Calculated properties

formula; symmetry; method; V/N [A^3/atom]; lab value
K4BeAs2; R-3m; PET-OMat-S (machine-learned potential); 35.1; volume = 34.33 Å³/atom (diffraction)